DFT results

Within SG4, Au3Pt (space group C2/m) is found to have a volume of 16 Å³ per atom.
Within PBEsol, PtAl6 (space group C2/m) is found to have a volume of 16 Å³ per atom.
SnZnCu2S4 (space group P-42m) was studied in PBEsol, where its volume equals 19 Å³ per atom. In the lab, SnZnCu2S4 (I-4) shows a volume of 20.02 Å³/atom (293 K, diffraction).
ZnSiSb2 (space group Pna21) was studied in vdW-DF2, where its volume equals 31 Å³ per atom.
Within HSE06+D3(BJ), ZnN6 (space group P21/c) (+1.5% uniaxial strain along [010]) is found to have a volume of 14 Å³ per atom.
NaBaLaI6 (space group P3) was studied in PBEsol, where its volume equals 37 Å³ per atom.
pyrochlore Cd2Sb2O7 was studied in r2SCAN, where its volume equals 12 Å³ per atom.
AgAl5 (space group P-3m1) was studied in PET-OMat-S (machine-learned potential), where its volume equals 17 Å³ per atom.
SnCu2BeTe4 (space group I-42m) was studied in PBEsol, where its volume equals 26 Å³ per atom.
NaNbS2 (space group P-6m2) was studied in r2SCAN, where its volume equals 18 Å³ per atom. In the lab, NaNbS2 (P63/mmc) shows a volume of 17.81 Å³/atom (diffraction).
Within r2SCAN, Zn2SeTe (space group Pmn21) is found to have a volume of 26 Å³ per atom.
Within r2SCAN, SnHf5Se12 (space group F222) is found to have a volume of 26 Å³ per atom.
Within PBEsol, SrTe (space group P63/mmc) is found to have a volume of 37 Å³ per atom.
HgZnTe2 (space group P-4m2) (-3% biaxial strain in the (001) plane) was studied in PET-OMat-S (machine-learned potential), where its volume equals 32 Å³ per atom.
Within rVV10, Hf2SnS4TeSe (space group Cm) is found to have a volume of 26 Å³ per atom.
AlCo3V2 (space group P4/mmm) was studied in HSE06, where its volume equals 12 Å³ per atom.